- SbO(PO4) (C2/c): r2SCAN meta-GGA formation energy -1.94 eV/atom
- (02-21) intermetallic Fe6Al7 surface (R-3m): r2SCAN meta-GGA surface energy 1.98 J/m2
- BiMg2O2(PO4) (Cmcm): HSE06 hybrid DFT calculated band gap 5.11 eV
- barium bismuth scandium oxide (Ba2BiScO6) (Fm-3m): r2SCAN+rVV10 shear modulus 91 GPa, Young's modulus 226 GPa
- niobium arsenide (NbAs2) (C2/m): r2SCAN meta-GGA bulk modulus 135 GPa
- Cu3Sb2Te3 (Pmmn): r2SCAN meta-GGA formation energy -0.09 eV/atom
- iridium zinc gallium silicide (Ir9Zn5GaSi3) (P3m1): r2SCAN meta-GGA shear modulus 103 GPa, Young's modulus 273 GPa
- Ta2Fe3AlSb (R3m): r2SCAN meta-GGA formation energy -0.15 eV/atom
- potassium copper platinum sulfide (KCuPtS3) (Cmcm): HSE06 hybrid DFT formation energy -0.55 eV/atom
- intermetallic NiAu3 (P4/mmm): r2SCAN meta-GGA formation energy 0.05 eV/atom
- iron titanium oxide (FeTi3O7) (P-1): r2SCAN meta-GGA shear modulus 83 GPa, Young's modulus 220 GPa
- intermetallic Ba2Zn (I4/mmm): DFT (PBEsol) bulk modulus 16 GPa
- Hf3TiC2N2 (R-3m): r2SCAN meta-GGA net magnetic moment 0.00 μB/atom
- actinium copper silicide (Ac3Cu4Si4) (Immm), (112)-oriented surface: r2SCAN meta-GGA surface energy 1.08 J/m2
- (01-15) Cu3In(BO3)2 surface (R-3): r2SCAN meta-GGA surface energy 0.68 J/m2
- (001) intermetallic Ba4Cu5Ag surface (P2_1/m): r2SCAN meta-GGA surface energy 0.25 J/m2
- Cd2SbBr2 (P21/c): DD-RSH-CAM with spin-orbit coupling calculated excess of the least direct gap over the band gap by DD-RSH-CAM 0.07 eV
- Mg2GeO4 (Pnma): r2SCAN+rVV10 formation energy -2.60 eV/atom
- LaPdNH2 (P4/mmm), face: (0 0 1): r2SCAN meta-GGA share of the equilibrium shape on {001} 11 %
- barium calcium germanide (Ba3Ca2Ge3) (Cmcm), (041)-oriented surface: r2SCAN meta-GGA surface energy 0.52 J/m2
- indium bismuth antimonide (In2BiSb) (I-42d): r2SCAN+rVV10 net magnetic moment 0.00 μB/atom
- rubidium chromium oxide (RbCr3O5) (C2/m): r2SCAN meta-GGA shear modulus 74 GPa, Young's modulus 185 GPa
- intermetallic ZrBe2 (P6/mmm): r2SCAN meta-GGA calculated band gap 0.00 eV
- magnesium manganese oxide (Mg5Mn2O8) (Immm): r2SCAN+U volume 10.1 Å³/atom
- chromium tantalum oxide (CrTa6O16) (Pm): r2SCAN meta-GGA density 8.56 g/cm³, energy above competing phases 52 meV/atom, cohesive energy 7.15 eV/atom
- BeCN2 (Cmc21), interstitial H: a hydrogen-like model (on r2SCAN+rVV10's band mass) (remark: a hydrogen-like estimate) defect's donor level, below the conduction-band bottom 0.13 eV, defect's deepest level, from the nearer band edge 0.13 eV
- niobium vanadium oxide (NbV3O10) (P2_1): HSE06 hybrid DFT calculated least direct gap 3.16 eV
- hafnium ruthenium germanide (HfRu4Ge2) (P4_2/mnm): r2SCAN meta-GGA net magnetic moment 0.00 μB/atom
- As2S3 (R-3m): vdW-DF-cx volume 20.0 Å³/atom; vs observed: As2S3 (P21/c): volume 23.38 Å³/atom (diffraction)
- copper tantalum oxide (Cu3Ta2O8) (P-1): r2SCAN+U+rVV10 bulk modulus 136 GPa
- barium lanthanum fluoride (BaLaF5) (C2/c), element: F, temperature: 800, vacancies: 0: PET-MAD corrected by r2SCAN+U, by classical dynamics (remark: from simulated cells that differ widely) log10 of F's tracer diffusion coefficient (or its upper limit) at 800 K in the perfect crystal, in dynamics under a potential corrected by DFT -7.58 cm²/s
- (10-17) perovskite LaNiO3 surface (R-3c): r2SCAN meta-GGA surface energy 1.47 J/m2